Mg₃Lu intermetallic [Pm3̄m] by r²SCAN+rVV10 -> volume 24.0 Å³/atom
half-Heusler TiCoSb [F-43m], -1.2% uniaxial strain along [110] by PET-MAD-S 1.6+D3(BJ) (machine-learned potential) -> volume 16.3 Å³/atom
HfO2 [P42/nmc] by MACE-MPA-0+D3(BJ) (machine-learned potential) -> volume 11.0 Å³/atom; vs measured: HfO2 (P21/c): volume 11.53 Å³/atom (diffraction)
Rh [Fm3̄m] by LDA -> volume 13.3 Å³/atom; vs measured: volume 13.75 Å³/atom (diffraction)
BaSrTi₂O₆ (barium strontium titanium oxide) [Amm2], pressurized to 6 GPa by PET-OMAD-S (machine-learned potential) -> volume 11.8 Å³/atom
TiNbRh₄Al₂ intermetallic [Pmm2] by GGA-PBEsol -> volume 14.4 Å³/atom
CoPdSi₂ (cobalt palladium silicide) [P2₁] by MACE-MPA-0 (machine-learned potential) -> volume 12.4 Å³/atom
TaMoIrCo₅ intermetallic [Amm2], (001)-plane biaxial strain: +1% by SevenNet-0 (machine-learned potential) -> volume 12.4 Å³/atom
GaAlAs2 [P3m1], +3% biaxial strain in the (0001) plane by GGA-PBEsol -> volume 24.1 Å³/atom
HfSSe [P2/m], -0.5% uniaxial strain along [001] by PET-OMat-S+D3(BJ) (machine-learned potential) -> volume 22.9 Å³/atom
cubic Li₃Bi by GGA-PBE -> volume 19.1 Å³/atom
NaAgO (sodium silver oxide) [F4̄3m] by GGA-PBE -> volume 15.4 Å³/atom; vs measured: NaAgO (I-4m2): volume 17.37 Å³/atom (diffraction)